At the r2SCAN meta-GGA level, cubic PtAl$_2$ (Fm-3m) shows a formation energy of -0.97 eV per atom. Experimentally, it has a formation enthalpy of -252 kJ/mol (quoted from the de Boer and Pretorius compilations).